Computed values

We ran r2SCAN on cubic TiAg3Te4 (P-43m) and found that its average volume per atom is 33.6 Å³ per atom.
When trigonal ZrSnPtS6 (P3m1) is calculated with PET-OMAD-S+D3(BJ) (machine-learned potential) (remark: doubtful: it relaxed to a cell whose proportions differ from the given one's by over 8%), the average volume per atom is 19.1 Å³ per atom.
We ran r2SCAN on monoclinic AgAu2TeSe3I (Cm) (under uniaxial strain of +1.5% in the [001] direction) and found that its average volume per atom is 29.4 Å³ per atom.
When monoclinic TeSe (C2) is calculated with PET-OMAD-S (machine-learned potential), the average volume per atom is 27.8 Å³ per atom.
We ran PBEsol on K2Li2SeS (Imma) and found that its average volume per atom is 22.4 Å³ per atom.
When zinc-blende HgTe is calculated with PBEsol, the average volume per atom is 34.6 Å³ per atom. In experiments on it, the volume is 33.50 Å³/atom (diffraction).
We ran PBEsol on Y2NBi (P4/nmm) (+1% biaxial strain in the (110) plane) and found that its average volume per atom is 23.1 Å³ per atom.
We ran PBEsol+D3(BJ) on monoclinic BaMgTeSe (Pm) and found that its average volume per atom is 28.5 Å³ per atom.
When orthorhombic PdF4 (Fdd2) is calculated with LDA, the average volume per atom is 11.4 Å³ per atom. As measured, it has a volume of 12.57 Å³/atom (diffraction).
We ran r2SCAN on cubic Rb2PdH6 (Fm-3m) (under uniaxial strain of +0.8% in the [110] direction) and found that its average volume per atom is 17.3 Å³ per atom.
When tetragonal RbMgSb (P4/nmm) is calculated with r2SCAN, the average volume per atom is 34.1 Å³ per atom.
We ran HSE06 on Be2Zn2TeSe3 (Pm) (+2% biaxial strain in the (100) plane) and found that its average volume per atom is 21.9 Å³ per atom.
When GaAl4BAs6 (Cm) is calculated with r2SCAN, the average volume per atom is 21.3 Å³ per atom.
We ran r2SCAN on Ti2N (Pmmn) and found that its average volume per atom is 12.5 Å³ per atom. Measurements on Ti2N (I41/amd) find a volume of 12.58 Å³/atom (diffraction).
We ran MS0 on trigonal Ta4W2Ti3 (P-3m1) and found that its average volume per atom is 16.7 Å³ per atom.
We ran PBEsol on orthorhombic NbV3Ni2 (Fmm2) and found that its average volume per atom is 13.1 Å³ per atom.
We ran OFR2 on orthorhombic Ti3Te (Cmcm) and found that its average volume per atom is 18.2 Å³ per atom.
When tetragonal TiSiO4 (I-4m2) is calculated with PBEsol+U, the average volume per atom is 10.3 Å³ per atom.
We ran PBEsol on cubic PbHg3Te4 (P-43m) and found that its average volume per atom is 37.5 Å³ per atom.
We ran PBEsol on triclinic In4Si3GeO14 (P1) (remark: doubtful: the cell isn't fully relaxed) and found that its average volume per atom is 12.2 Å³ per atom.
When orthorhombic Cu2HgGeS2Te2 (Fmm2) (ε_biax = +1.6% in the (010) plane) is calculated with PBEsol+D3(BJ), the average volume per atom is 23.2 Å³ per atom.
We ran PET-OMAD-S (machine-learned potential) on orthorhombic La3LuS4 (Cmmm) and found that its average volume per atom is 22.9 Å³ per atom.
We ran PET-OMat-S (machine-learned potential) on tetragonal Ru2Pt (I4/mmm) and found that its average volume per atom is 14.4 Å³ per atom.
We ran PBEsol on tetragonal ordered Ge0.5Si0.5C (P-4m2) (ε_biax = +3% in the (001) plane) and found that its average volume per atom is 11.5 Å³ per atom.